Relaxed structures from a DFT study of W on Hf's site in HfSiO4 (I41/amd)

They can include metastable forms and reference structures, such as a clean host or a free molecule. Learned potentials proposed many of the starting structures, and made any amorphous part.

A periodic cell (Hf41O168Si42W, charge +2), relaxed in r2SCAN:
252
Lattice="-13.1625 0 5.9708 -6.5812 -13.1625 0 3.2906 3.2906 14.927" pbc="T T T"
O -4.648 -8.226 0.305
Si -3.299 -4.943 0.745
O -6.581 -12.641 1.133
O -6.581 -10.16 1.187
O -9.873 -12.724 1.828
O -3.312 -6.172 1.815
O -3.29 -3.729 1.826
Si -6.581 -11.46 2.247
Si -6.581 -4.992 2.246
Hf -3.29 -1.645 2.236
O -7.75 -8.227 2.549
O -5.417 -8.226 2.549
O -5.369 -1.667 2.644
O -1.211 -1.623 2.643
O -11.943 -11.505 3.32
O -7.803 -11.476 3.304
O -7.802 -4.977 3.304
O -5.36 -4.975 3.303
Hf -9.875 -11.525 3.735
Si -6.584 -8.226 3.718
Hf -9.875 -4.927 3.734
Hf -3.285 -4.927 3.733
Si -6.582 -1.657 3.731
O -9.856 -9.432 4.137
O -9.856 -7.02 4.136
O -3.31 -7.02 4.134
O -9.87 -2.861 4.146
O -3.289 -2.859 4.138
O -3.292 -0.429 4.139
O -13.191 -9.442 4.819
O -6.584 -9.441 4.777
O -13.191 -7.017 4.818
O -6.584 -7.01 4.777
O -6.583 -2.876 4.806
O -6.582 -0.436 4.805
O 0.002 -0.414 4.805
Hf -13.166 -11.524 5.227
Hf -6.58 -11.519 5.231
Si -9.87 -8.225 5.234
Hf -13.166 -4.937 5.227
Hf -6.58 -4.933 5.23
Si -9.873 -1.643 5.225
Si -3.29 -1.645 5.222
O -17.69 -11.495 5.648
O -15.249 -11.516 5.633
O -11.088 -11.507 5.634
O -8.657 -11.514 5.63
O -11.089 -4.944 5.634
O -8.656 -4.937 5.631
O -4.505 -4.937 5.628
O -2.074 -4.94 5.629
O -15.329 -8.225 6.33
O -11.097 -8.225 6.296
O -8.652 -8.224 6.306
O -4.517 -8.226 6.302
O -11.093 -1.634 6.302
O -8.656 -1.642 6.305
O -4.508 -1.646 6.3
O -2.073 -1.642 6.301
Si -16.461 -11.509 6.717
Si -9.871 -11.513 6.716
Hf -13.164 -8.227 6.709
Hf -6.581 -8.226 6.727
Si -9.871 -4.936 6.715
Si -3.289 -4.937 6.711
Hf -13.16 -1.645 6.729
Hf -6.579 -1.646 6.72
O -13.175 -10.295 7.129
O -6.581 -10.299 7.12
O -13.174 -6.152 7.127
O -6.576 -6.152 7.121
O -13.164 -3.715 7.131
O -6.577 -3.723 7.129
O -6.583 0.434 7.125
O 0.002 0.433 7.128
O -16.476 -10.278 7.785
O -9.87 -10.295 7.795
O -9.87 -6.153 7.795
O -3.291 -6.151 7.795
O -9.874 -3.718 7.792
O -3.288 -3.723 7.795
O -9.874 0.442 7.8
O -3.291 0.432 7.795
Si -13.164 -11.514 8.209
Si -6.58 -11.514 8.209
Hf -16.405 -8.226 8.246
Hf -9.868 -8.224 8.218
Hf -3.288 -8.228 8.21
Si -13.163 -4.935 8.21
Si -6.577 -4.938 8.209
Hf -9.867 -1.644 8.208
Hf -3.288 -1.643 8.201
O -14.371 -8.225 8.625
O -11.946 -8.223 8.612
O -7.791 -8.225 8.624
O -5.363 -8.223 8.623
O -11.95 -1.623 8.612
O -7.794 -1.643 8.623
O -5.361 -1.647 8.621
O -1.215 -1.648 8.621
O -18.523 -11.475 9.276
O -14.383 -11.508 9.287
O -11.948 -11.514 9.289
O -14.383 -4.942 9.285
O -11.947 -4.934 9.29
O -7.793 -4.939 9.288
O -5.363 -4.94 9.296
O 1.217 1.648 9.289
O -1.215 1.651 9.289
Hf -16.448 -11.525 9.705
Hf -9.871 -11.514 9.699
Si -13.146 -8.223 9.707
Si -6.577 -8.224 9.707
Hf -9.871 -4.934 9.697
Hf -3.29 -4.936 9.69
Si -13.161 -1.634 9.701
Si -6.577 -1.645 9.702
Si 0.001 -1.648 9.702
O -16.471 -9.432 10.105
O -9.873 -9.439 10.116
O -9.87 -7.007 10.117
O -3.288 -7.001 10.116
O -9.873 -2.86 10.11
O -3.288 -2.872 10.115
O -9.875 -0.428 10.116
O -3.289 -0.431 10.116
O -13.158 -9.441 10.782
O -6.573 -9.439 10.789
O -13.158 -7.007 10.782
O -6.577 -7.009 10.791
O -13.162 -2.854 10.777
O -6.577 -2.862 10.786
O -6.575 -0.43 10.785
O -0.004 -0.433 10.786
Hf -13.159 -11.514 11.195
Si -16.46 -8.226 11.203
Si -9.871 -8.223 11.197
Si -3.289 -8.221 11.187
Hf -13.157 -4.932 11.197
Hf -6.583 -4.935 11.188
Si -3.289 -1.652 11.184
Si -9.874 -1.648 11.194
Hf 0.001 1.646 11.19
O -17.668 -11.514 11.602
O -15.237 -11.512 11.604
O -11.078 -4.934 11.611
O -8.639 -4.934 11.612
O -4.506 -4.935 11.641
O -2.075 -4.937 11.643
O -4.505 1.648 11.609
O 2.073 1.638 11.608
O -2.07 1.651 11.61
O -15.24 -8.226 12.272
O -11.084 -8.222 12.282
O -8.653 -8.224 12.277
O -4.495 -8.207 12.285
O -4.495 -1.665 12.283
O -2.084 -1.665 12.283
O -11.087 -1.648 12.278
O -8.654 -1.649 12.273
Si -16.452 -11.515 12.687
Hf -13.16 -8.225 12.691
Hf -6.587 -8.231 12.687
Si -9.859 -4.934 12.687
Si -3.292 -4.936 12.701
Hf -13.162 -1.645 12.69
Hf -6.589 -1.641 12.684
Hf 0.008 -1.641 12.684
Si -3.288 1.662 12.684
O -13.159 -10.302 13.102
O -6.571 -10.298 13.105
O -13.163 -6.152 13.101
O -6.541 -6.156 13.117
O -13.163 -3.719 13.1
O -6.541 -3.715 13.115
O -6.571 0.424 13.103
O -0.008 0.425 13.105
O -16.454 -10.299 13.767
O -9.867 -10.3 13.778
O -9.847 -6.145 13.776
O -9.847 -3.724 13.776
O -9.867 0.43 13.767
O -3.288 0.437 13.765
O -3.291 -6.102 13.871
O -3.292 -3.771 13.871
Hf -3.29 -8.277 14.144
Hf -3.291 -1.595 14.143
Hf -9.869 -8.226 14.183
Si -13.161 -4.935 14.179
Si -6.526 -4.936 14.174
Hf -9.87 -1.643 14.18
Si -6.577 1.643 14.181
Si 0.001 1.645 14.181
O -14.378 -8.225 14.594
O -11.941 -8.224 14.599
O -7.785 -8.225 14.591
O -5.343 -8.205 14.606
O -5.343 -1.668 14.604
O -1.237 -1.668 14.603
O -11.943 -1.649 14.597
O -7.785 -1.649 14.589
O -5.225 -4.936 15.233
O -14.373 -4.935 15.271
O -11.939 -4.936 15.258
O -7.706 -4.937 15.289
O -7.793 1.641 15.263
O -5.359 1.634 15.261
O -1.217 1.637 15.262
O 1.219 1.653 15.262
Si -13.162 -8.226 15.674
Si -6.573 -8.219 15.674
Hf -9.872 -4.937 15.657
W -3.292 -4.936 15.674
Si -6.573 -1.655 15.672
Hf -9.871 1.643 15.671
Hf -3.29 1.646 15.684
O -16.45 -9.441 16.09
O -9.866 -9.448 16.091
O -9.86 -7.008 16.087
O -3.291 -3.003 16.113
O -9.86 -2.873 16.087
O -3.29 -0.521 16.06
O -9.867 -0.436 16.085
O -6.56 -6.99 16.744
O -6.559 -2.885 16.742
O -13.164 -9.443 16.756
O -13.163 -7.011 16.759
O -13.162 -2.864 16.758
O -6.58 -0.444 16.757
Si -9.868 -8.226 17.167
Hf -13.166 -4.937 17.159
Hf -6.634 -4.936 17.204
Si -9.868 -1.653 17.164
Hf -6.584 1.641 17.163
O -11.105 -4.939 17.575
O -8.673 -4.938 17.587
O -8.655 1.638 17.581
O -4.503 1.623 17.571
O -11.087 -8.225 18.245
O -11.086 -1.651 18.245
O -8.652 -1.661 18.247
O -15.245 -8.209 18.255
Hf -13.155 -8.232 18.656
Si -9.9 -4.94 18.663
Si -9.873 1.628 18.655
O -13.202 -6.156 19.086
O -13.202 -3.716 19.085
O -6.587 2.864 19.071
O -9.873 0.425 19.746
O -9.873 2.852 19.736
Si -13.22 -4.936 20.144
O -11.958 -1.647 20.56

A periodic cell (Hf41O168Si42W, atomic moments summing to 1.9 μB), relaxed in r2SCAN with forces of up to 0.16 eV/Å left:
252
Lattice="-13.1625 0 5.9708 -6.5812 -13.1625 0 3.2906 3.2906 14.927" pbc="T T T"
O -4.554 -8.22 0.363
Si -3.293 -4.936 0.75
O -6.582 -10.265 1.106
O -6.581 -12.712 1.168
O -9.872 -12.731 1.828
O -3.301 -6.153 1.83
O -3.292 -3.72 1.83
Si -6.582 -11.463 2.214
Hf -3.291 -1.642 2.236
Si -6.58 -4.889 2.254
O -1.216 -1.641 2.65
O -7.78 -8.214 2.651
O -5.386 -8.217 2.651
O -5.363 -1.637 2.655
O -11.945 -11.509 3.319
O -7.795 -11.478 3.309
O -7.797 -4.916 3.328
O -5.365 -4.915 3.33
Hf -9.869 -11.516 3.724
Hf -9.874 -4.932 3.734
Hf -3.288 -4.932 3.737
Si -6.58 -1.637 3.732
Si -6.583 -8.215 3.765
O -9.867 -9.436 4.14
O -9.865 -7.01 4.142
O -3.3 -7.011 4.143
O -9.871 -2.865 4.148
O -3.288 -2.859 4.146
O -3.286 -0.425 4.146
O -13.17 -9.437 4.813
O -6.584 -9.431 4.825
O -13.171 -7.009 4.814
O -6.582 -6.995 4.822
O -6.58 -2.853 4.815
O -6.58 -0.422 4.813
O 0 -0.42 4.805
Hf -13.164 -11.513 5.222
Hf -6.582 -11.514 5.215
Si -9.874 -8.223 5.226
Hf -13.164 -4.932 5.226
Hf -6.581 -4.921 5.239
Si -9.869 -1.647 5.226
Si -3.288 -1.642 5.225
O -17.66 -11.533 5.627
O -15.232 -11.514 5.639
O -11.087 -11.511 5.636
O -8.655 -11.515 5.633
O -11.089 -4.94 5.639
O -8.655 -4.936 5.642
O -4.505 -4.936 5.643
O -2.072 -4.94 5.639
O -15.273 -8.228 6.308
O -11.094 -8.224 6.302
O -8.658 -8.223 6.306
O -4.51 -8.223 6.307
O -11.085 -1.646 6.306
O -8.652 -1.645 6.306
O -4.505 -1.643 6.305
O -2.072 -1.643 6.305
Si -16.453 -11.517 6.714
Si -9.871 -11.516 6.716
Hf -13.174 -8.223 6.711
Hf -6.583 -8.221 6.738
Si -9.873 -4.936 6.72
Si -3.287 -4.939 6.722
Hf -13.162 -1.63 6.715
Hf -6.58 -1.638 6.719
O -13.165 -10.293 7.13
O -6.584 -10.298 7.13
O -13.167 -6.15 7.132
O -6.581 -6.147 7.136
O -13.162 -3.716 7.131
O -6.579 -3.714 7.135
O -6.579 0.435 7.13
O 0 0.43 7.124
O -16.454 -10.299 7.794
O -9.871 -10.298 7.795
O -9.874 -6.152 7.799
O -3.288 -6.153 7.803
O -9.872 -3.72 7.799
O -3.287 -3.72 7.797
O -9.871 0.432 7.799
O -3.291 0.431 7.798
Si -13.163 -11.511 8.209
Hf -16.439 -8.228 8.209
Hf -9.874 -8.225 8.214
Hf -3.289 -8.228 8.219
Si -13.163 -4.931 8.21
Si -6.58 -4.932 8.216
Hf -9.872 -1.644 8.207
Hf -3.289 -1.646 8.212
Si -0.002 1.645 8.207
O -14.378 -8.223 8.62
O -11.949 -8.223 8.619
O -7.801 -8.22 8.625
O -5.367 -8.224 8.626
O -11.946 -1.642 8.621
O -7.796 -1.64 8.624
O -5.365 -1.642 8.622
O -1.213 -1.644 8.621
O -18.532 -11.478 9.279
O -14.38 -11.512 9.289
O -11.947 -11.512 9.289
O -14.379 -4.935 9.291
O -11.946 -4.934 9.291
O -7.797 -4.933 9.293
O -5.363 -4.934 9.293
O -1.219 1.641 9.286
O 1.214 1.641 9.287
Hf -16.459 -11.516 9.695
Si -13.161 -8.224 9.702
Si -6.584 -8.225 9.707
Hf -9.868 -4.935 9.705
Hf -3.287 -4.935 9.713
Si -13.162 -1.64 9.699
Si -6.58 -1.644 9.704
Si 0.002 -1.646 9.703
Hf -3.29 1.645 9.705
O -16.461 -9.437 10.111
O -9.874 -9.443 10.115
O -9.873 -7.01 10.117
O -3.288 -7.012 10.137
O -9.87 -2.86 10.115
O -3.289 -2.855 10.1
O -9.874 -0.427 10.114
O -3.291 -0.429 10.126
O -13.164 -9.44 10.781
O -6.601 -9.449 10.775
O -13.163 -7.008 10.782
O -6.577 -7.01 10.788
O -13.163 -2.857 10.78
O -6.585 -2.859 10.785
O -6.574 -0.428 10.784
O -0.006 -0.431 10.784
Si -3.29 -8.255 11.191
Si -16.457 -8.224 11.198
Si -9.87 -8.227 11.196
Hf -13.158 -4.932 11.197
Hf -6.569 -4.934 11.204
Si -3.29 -1.655 11.196
Si -9.871 -1.644 11.194
Hf -6.582 1.646 11.196
Hf 0 1.644 11.196
O -17.672 -11.519 11.599
O -15.239 -11.518 11.601
O -11.082 -4.933 11.609
O -8.646 -4.935 11.612
O -4.503 -4.881 11.602
O -2.076 -4.879 11.601
O -4.509 1.644 11.608
O -2.076 1.642 11.606
O 2.074 1.639 11.605
O -4.525 -8.322 12.241
O -15.239 -8.224 12.275
O -11.088 -8.225 12.274
O -8.654 -8.225 12.276
O -4.501 -1.677 12.284
O -2.08 -1.678 12.285
O -11.088 -1.645 12.274
O -8.654 -1.645 12.274
Hf -13.161 -8.225 12.691
Hf -6.57 -8.232 12.69
Si -3.289 -4.987 12.693
Si -9.864 -4.934 12.687
Hf -13.161 -1.643 12.687
Hf -6.58 -1.648 12.69
Hf 0.001 -1.649 12.69
Si -9.874 1.643 12.68
Si -3.292 1.641 12.686
O -13.162 -10.301 13.099
O -6.591 -10.309 13.098
O -13.158 -6.15 13.099
O -6.544 -6.15 13.11
O -13.159 -3.717 13.1
O -6.562 -3.718 13.114
O -6.581 0.427 13.099
O -0.003 0.422 13.103
O -3.286 -6.33 13.535
O -16.457 -10.302 13.756
O -9.873 -10.304 13.766
O -9.863 -6.15 13.768
O -9.863 -3.719 13.769
O -9.873 0.428 13.762
O -3.291 0.42 13.762
O -3.291 -3.837 13.87
Hf -9.869 -8.225 14.179
Hf -3.289 -8.227 14.162
Si -13.157 -4.935 14.181
Si -6.532 -4.936 14.194
Hf -3.29 -1.654 14.178
Hf -9.87 -1.646 14.181
Si -6.581 1.645 14.178
Si -0.002 1.641 14.18
O -14.376 -8.225 14.592
O -11.943 -8.219 14.592
O -7.801 -8.225 14.595
O -5.373 -8.243 14.584
O -11.944 -1.644 14.594
O -7.795 -1.647 14.595
O -5.362 -1.64 14.595
O -1.218 -1.643 14.596
O -14.374 -4.935 15.259
O -11.939 -4.934 15.258
O -7.763 -4.938 15.265
O -5.318 -4.931 15.289
O -7.797 1.642 15.257
O -5.364 1.643 15.258
O -1.218 1.645 15.261
O 1.214 1.642 15.261
Si -13.159 -8.225 15.673
Si -6.581 -8.227 15.67
Hf -9.866 -4.936 15.666
Si -6.579 -1.645 15.675
Hf -9.872 1.641 15.669
Hf -3.29 1.659 15.67
W -3.292 -4.826 15.815
O -16.452 -9.453 16.057
O -9.872 -9.435 16.087
O -9.869 -7.003 16.087
O -9.868 -2.865 16.086
O -3.29 -2.793 16.078
O -9.872 -0.435 16.083
O -3.288 -0.401 16.086
O -13.143 -9.448 16.743
O -13.166 -7.009 16.755
O -6.581 -7.009 16.751
O -13.157 -2.862 16.755
O -6.57 -2.862 16.755
O -6.58 -0.43 16.756
Si -9.873 -8.219 17.168
Hf -13.172 -4.935 17.169
Hf -6.6 -4.938 17.164
Si -9.871 -1.649 17.166
Hf -6.581 1.647 17.167
O -11.095 -4.934 17.579
O -8.662 -4.932 17.579
O -8.655 1.639 17.577
O -4.505 1.648 17.579
O -15.217 -8.324 18.212
O -11.089 -8.22 18.247
O -11.089 -1.65 18.245
O -8.654 -1.651 18.245
Hf -13.173 -8.232 18.658
Si -9.882 -4.932 18.658
Si -9.872 1.636 18.658
O -13.199 -6.15 19.079
O -13.181 -3.719 19.084
O -6.57 2.856 19.069
O -9.872 0.417 19.735
O -9.872 2.84 19.75
Si -13.214 -4.936 20.163
O -11.948 -1.649 20.568

A periodic cell (Hf41O168Si42W, charge -2, atomic moments summing to 1.9 μB), relaxed in r2SCAN:
252
Lattice="-13.1625 0 5.9708 -6.5812 -13.1625 0 3.2906 3.2906 14.927" pbc="T T T"
O -4.427 -8.226 0.392
Si -3.289 -4.94 0.753
O -6.544 -10.287 1.099
O -6.589 -12.737 1.194
O -9.885 -12.741 1.833
O -3.27 -6.141 1.847
O -3.296 -3.716 1.827
Si -6.575 -11.456 2.215
Si -6.572 -4.997 2.219
Hf -3.295 -1.647 2.246
O -1.221 -1.65 2.659
O -5.367 -1.643 2.66
O -7.907 -8.227 2.855
O -5.253 -8.225 2.85
O -11.952 -11.53 3.322
O -7.793 -11.479 3.31
O -7.791 -4.974 3.313
O -5.364 -4.962 3.325
Hf -9.869 -11.504 3.728
Si -6.578 -8.226 3.733
Hf -9.866 -4.952 3.732
Hf -3.292 -4.947 3.742
Si -6.586 -1.652 3.736
O -9.872 -2.867 4.15
O -3.292 -2.862 4.149
O -3.287 -0.427 4.15
O -9.935 -9.461 4.173
O -9.934 -6.993 4.174
O -3.227 -6.991 4.187
O -13.143 -9.448 4.807
O -13.142 -7.011 4.81
O -6.585 -2.87 4.811
O -6.586 -0.435 4.816
O -0.005 -0.421 4.81
O -6.577 -9.44 4.854
O -6.577 -7.012 4.855
Hf -13.163 -11.515 5.224
Hf -6.583 -11.491 5.215
Si -9.89 -8.227 5.225
Hf -6.576 -4.961 5.221
Hf -13.162 -4.944 5.231
Si -9.875 -1.65 5.227
Si -3.291 -1.645 5.227
O -17.659 -11.518 5.627
O -15.233 -11.518 5.643
O -11.094 -11.531 5.642
O -8.657 -11.517 5.635
O -11.091 -4.92 5.649
O -8.654 -4.931 5.64
O -4.501 -4.93 5.651
O -2.066 -4.917 5.659
O -15.193 -8.226 6.277
O -11.092 -8.225 6.327
O -8.669 -8.226 6.304
O -4.494 -8.226 6.315
O -11.09 -1.65 6.309
O -8.658 -1.646 6.305
O -4.509 -1.646 6.305
O -2.074 -1.645 6.306
Si -16.454 -11.513 6.72
Si -9.873 -11.517 6.713
Hf -13.169 -8.226 6.728
Hf -6.582 -8.225 6.704
Si -9.869 -4.931 6.72
Si -3.287 -4.931 6.736
Hf -6.582 -1.651 6.717
Hf -13.168 -1.636 6.726
O -13.158 -10.305 7.132
O -6.586 -10.302 7.141
O -6.581 -6.15 7.143
O -13.157 -6.147 7.139
O -13.164 -3.713 7.14
O -6.581 -3.716 7.134
O -6.586 0.425 7.134
O -0.001 0.427 7.133
O -16.436 -10.311 7.813
O -9.872 -10.302 7.796
O -3.287 -6.15 7.812
O -9.87 -6.146 7.801
O -9.867 -3.715 7.802
O -3.29 -3.712 7.812
O -9.878 0.425 7.793
O -3.291 0.429 7.789
Si -13.165 -11.519 8.211
Hf -16.504 -8.225 8.229
Hf -9.874 -8.223 8.206
Hf -3.293 -8.224 8.217
Si -13.159 -4.93 8.218
Si -6.58 -4.931 8.214
Hf -9.874 -1.642 8.213
Hf -3.291 -1.646 8.218
Si -0.003 1.642 8.211
O -14.377 -8.225 8.62
O -11.943 -8.224 8.64
O -7.805 -8.22 8.619
O -5.367 -8.237 8.626
O -7.801 -1.65 8.62
O -11.947 -1.648 8.63
O -5.369 -1.634 8.625
O -1.213 -1.645 8.622
O -18.53 -11.491 9.29
O -14.379 -11.518 9.291
O -11.947 -11.517 9.289
O -14.372 -4.924 9.303
O -11.941 -4.93 9.296
O -7.794 -4.929 9.294
O -5.361 -4.93 9.288
O -1.221 1.637 9.289
O 1.213 1.642 9.292
Hf -16.459 -11.503 9.703
Hf -9.873 -11.513 9.698
Si -13.173 -8.223 9.706
Si -6.589 -8.231 9.699
Hf -9.859 -4.933 9.711
Si -13.165 -1.639 9.707
Si -6.587 -1.64 9.703
Si -0.001 -1.644 9.706
Hf -3.295 -4.936 9.751
O -9.873 -9.44 10.117
O -9.871 -7.006 10.12
O -3.298 -7.032 10.129
O -9.872 -2.857 10.12
O -3.298 -2.838 10.128
O -9.874 -0.425 10.115
O -3.27 -0.413 10.09
O -16.393 -9.459 10.156
O -6.622 -9.456 10.767
O -13.167 -9.439 10.789
O -13.165 -7.006 10.789
O -6.577 -7.016 10.779
O -13.161 -2.855 10.789
O -6.576 -2.854 10.782
O -6.617 -0.414 10.768
O 0.003 -0.425 10.781
Hf -13.17 -11.515 11.197
Si -3.302 -8.263 11.197
Si -16.436 -8.225 11.208
Si -9.872 -8.224 11.197
Hf -13.162 -4.932 11.204
Hf -6.535 -4.936 11.204
Si -9.871 -1.638 11.197
Si -3.301 -1.609 11.198
Hf -0.007 1.646 11.198
O -17.672 -11.526 11.61
O -15.237 -11.529 11.614
O -11.085 -4.932 11.613
O -8.649 -4.933 11.608
O -4.476 -4.935 11.579
O -2.067 -4.934 11.608
O -2.083 1.644 11.61
O 2.069 1.639 11.611
O -4.513 1.654 11.609
O -4.549 -8.386 12.22
O -4.547 -1.485 12.221
O -15.228 -8.225 12.301
O -11.09 -8.221 12.274
O -8.657 -8.226 12.275
O -11.09 -1.641 12.274
O -8.657 -1.639 12.277
O -2.076 -1.596 12.266
Hf -13.164 -8.221 12.695
Hf -6.573 -8.23 12.685
Si -9.862 -4.934 12.689
Hf -13.163 -1.639 12.689
Hf -6.571 -1.64 12.687
Hf -0.012 -1.649 12.694
Si -9.875 1.64 12.688
Si -3.298 1.659 12.691
Si -3.256 -4.935 12.755
O -13.162 -10.293 13.11
O -6.607 -10.312 13.097
O -6.583 -6.153 13.089
O -13.156 -6.147 13.11
O -13.154 -3.715 13.11
O -6.583 -3.718 13.09
O -6.602 0.441 13.096
O 0.001 0.426 13.105
O -3.592 -6.388 13.542
O -3.594 -3.483 13.543
O -16.455 -10.306 13.763
O -9.879 -10.284 13.765
O -9.874 -6.152 13.766
O -9.874 -3.715 13.766
O -9.877 0.426 13.771
O -3.293 0.461 13.788
Hf -3.308 -8.254 14.194
Hf -9.871 -8.221 14.183
Si -13.157 -4.931 14.193
Si -6.574 -4.936 14.178
Hf -9.871 -1.65 14.184
Hf -3.305 -1.619 14.197
Si -6.587 1.648 14.183
Si -0.007 1.643 14.184
O -5.393 -8.282 14.587
O -14.375 -8.224 14.602
O -11.946 -8.223 14.599
O -7.813 -8.226 14.6
O -11.946 -1.643 14.597
O -7.812 -1.645 14.601
O -5.391 -1.589 14.589
O -1.204 -1.647 14.586
W -3.23 -4.936 15.131
O -7.808 -4.936 15.236
O -14.375 -4.932 15.269
O -11.938 -4.934 15.269
O -5.373 -4.937 15.261
O -7.802 1.642 15.264
O -5.371 1.644 15.264
O -1.222 1.646 15.266
O 1.209 1.644 15.264
Si -13.161 -8.227 15.68
Si -6.593 -8.237 15.676
Hf -9.85 -4.938 15.685
Si -6.591 -1.637 15.677
Hf -9.876 1.642 15.671
Hf -3.296 1.634 15.683
O -3.252 -2.876 16.03
O -16.432 -9.461 16.062
O -9.88 -9.45 16.092
O -9.878 -7.016 16.091
O -9.877 -2.86 16.089
O -9.877 -0.431 16.092
O -3.296 -0.427 16.123
O -13.157 -9.449 16.753
O -13.163 -7.013 16.76
O -6.59 -7.023 16.756
O -13.165 -2.859 16.756
O -6.588 -2.851 16.756
O -6.594 -0.423 16.762
Si -9.878 -8.233 17.171
Hf -13.166 -4.936 17.175
Hf -6.506 -4.937 17.161
Si -9.876 -1.648 17.173
Hf -6.586 1.642 17.173
O -11.081 -4.937 17.588
O -8.645 -4.937 17.565
O -8.661 1.638 17.585
O -4.513 1.647 17.586
O -15.24 -8.277 18.236
O -11.095 -8.232 18.25
O -11.094 -1.65 18.249
O -8.659 -1.641 18.25
Hf -13.177 -8.226 18.665
Si -9.849 -4.938 18.655
Si -9.879 1.629 18.664
O -13.16 -6.153 19.073
O -13.16 -3.721 19.071
O -6.583 2.856 19.075
O -9.879 0.411 19.74
O -9.875 2.829 19.759
Si -13.145 -4.936 20.158
O -11.941 -1.648 20.573
